We ran MACE-MPA-0 (machine-learned potential) on the neutral P_Fe defect (11-fold site) in ZrFe6P4 (P-6m2) (33-atom cell, from the pure elements) and found that its defect formation energy is 1.9 eV.
When RhCo (P4/mmm) is calculated with BEEF-vdW, the density of states within about 0.2 eV of the Fermi level is 1.531 states/eV per atom, the mean Fermi velocity is 3.170 10⁵ m/s, the spin polarisation near the Fermi level is -29.67 %, the shear modulus (Hill average) is 89.81 GPa, the Young's modulus (Hill average) is 232.0 GPa and the elastic constant C11 is 326.4 GPa.
When the neutral v_Br defect in VBr2I (Cmcm) (32-atom cell, from the pure elements) is calculated with r²SCAN+D3(BJ), the defect formation energy is 2.0 eV.
Measurements on KO3I (P1) find a volume of 17.76 Å³/atom (diffraction). We ran r²SCAN on rhombohedral KO3I (R3m) and found that its volume is 18 Å³ per atom.
When VNi (0 0 1) (P4/nmm) (10.8 Å film) is calculated with r²SCAN, the density of states within about 0.2 eV of the Fermi level is 0.914 states/eV per atom, the spin polarisation near the Fermi level is 30.36 % and the largest spin moment on one atom is 1.701 μB.
When the (001) surface of Mo3Al2C (P4132) (5.1 Å film) is calculated with r²SCAN+SOC, the density of states within about 0.2 eV of the Fermi level is 0.724 states/eV per atom.
We ran rev-vdW-DF2 on SrCuGaN (1 0 0) (P4/nmm) (3.7 Å film) (remark: doubtful) and found that its density of states within about 0.2 eV of the Fermi level is 0.293 states/eV per atom.
We ran r²SCAN on Ta4W5Mo (P4/mmm) and found that its energy of formation is -0.1 eV per atom.
When the neutral Si_Bi defect in a sheet of SiBiTe3 (30-atom cell) is calculated with HISS, the ionization potential is 5.3 eV.
When MgCd3S2Te2 (Cm) is calculated with HSE, the shortest distance between two atoms is 2.451 Å.
When Al substituting for Sn in TiSnTaSe6 (P3m1) (1 in 4) is calculated with DFT-LDA, the density of states within about 0.4 eV of the Fermi level is 0.412 states/eV per atom.
When In3AlN3P (11-20) (P3m1) (5.3 Å film) is calculated with HSE, the computed band gap is 1.4 eV.
When a two-dimensional (2D) nanosheet of NaCN4H3O (Pmma) (2 layers) is calculated with HSE06+D3, the computed band gap is 6.1 eV.
We ran GGA-PBEsol on La8Al2Ge (C2/m) and found that its volume is 29 Å³ per atom.
We ran r²SCAN on FePTe (0 0 1) (P21/c) (13.7 Å film) and found that its mean distance to the nearest neighbour is 2.294 Å, its distance between the film's outermost nuclei is 12.43 Å and its shortest distance between two atoms is 2.107 Å.
We ran TM on Sc2Zn (I4/mmm) and found that its density of states within about 0.2 eV of the Fermi level is 1.265 states/eV per atom and its mean Fermi velocity is 1.969 10⁵ m/s.
We ran SOGGA on a two-dimensional (2D) nanosheet of Cd2SnBr6 (C2/m) (1 layer) and found that its electron affinity is 3.7 eV.
We ran HSE on the Ga_Sn defect in SnPtS2Se2 (C2) (25% Ga) and found that its computed widest gap near the Fermi level is 0.205 eV and its computed gap between filled and empty levels is 0.000 eV.
We ran r²SCAN on the Ge_Al defect in AlSnO3 (P-31m) (1 in 6) and found that its substitution energy is 4.8 eV.
When Rb2LiAs (0 1 0) (Cmcm) (16.4 Å film) is calculated with r²SCAN, the ionization potential is 2.5 eV.
We ran GGA-PBEsol on LaCo2P2 (P4/nmm) and found that its volume is 15 Å³ per atom.
When GeBiTe3 (P21/m) is calculated with rVV10, the density of states within about 0.4 eV of the Fermi level is 0.601 states/eV per atom.
We ran r²SCAN+SOC on TiPd6Bi (P4/mmm) and found that its density of states within about 0.4 eV of the Fermi level is 0.484 states/eV per atom.
We ran optB88-vdW on the neutral V_Zn defect (5-fold site) in La3ScZn4 (P4/mmm) (32-atom cell) and found that its density of states within about 0.4 eV of the Fermi level is 0.987 states/eV per atom.